crystal; space group; system; functional; remark; result; expt.
MgCd3ZnTe5; #8; neutral antisite Zn on the Te sublattice (Zn_Te) (next to 3 Cd and 1 Zn), relative to the pure elements, supercell of 30 atoms; LDA; doubtful; ΔEf 3.19 eV; -
ZrTeS4; P2/m; -; HSE06+D3; -; theoretical energy band gap 1.53 eV; -
RhCo; #141; (110) surface, t_film = 10.2 Å; HSE06; doubtful: it includes the strain energy of another functional's geometry; E_surf 1.94 J/m²; -
orthorhombic AgCNS; -; -; DD-RSH-CAM; -; "theoretical largest Eg near the Fermi energy 4.710 eV; theoretical HOMO-LUMO energy gap ΔEHL 4.710 eV"; AgCNS (C2/c): band gap 3.4 eV (powder, nanostructure, diffuse reflectance)
WMoRhAl5; #123; Cd incorporated on the Al sublattice (Cd_Al) (next to 6 Al, 2 Mo, 2 Rh and 2 W), 1/20 substitution; PBEsol; -; DOS near EF (about ±0.4 eV) 0.684 states/eV per atom; -
MnNi3Te2Se2; #35; -; LDA; -; DOS near EF (about ±0.4 eV) 0.695 states/eV per atom; -
TiPtPd; #62; Zr incorporated on the Ti sublattice (Zr_Ti), 1/8 substitution; PET-OMat-S (machine-learned potential); -; substitution energy -0.22 eV; -
Hg2ZnSe3; #156; (11-20) surface, t_film = 4.2 Å; HSE06; -; theoretical energy band gap 2.26 eV; -
La2Ni4Sb2CN; #12; -; HSE06; -; heat of formation -0.50 eV/atom; -
PtBiAs; #198; -; TPSS; doubtful: it includes the strain energy of another functional's geometry; heat of formation -0.29 eV/atom; -
Sc3NiAl3Si2; #189; (10-10) surface, t_film = 11.3 Å; vdW-DF2; -; E_vac − EF 3.73 eV; -
La2Pt3InGa4; #21; Sn incorporated on the Ga sublattice (Sn_Ga) (site 1 of 3), 1/12 substitution; HSE06; -; substitution energy 0.20 eV; -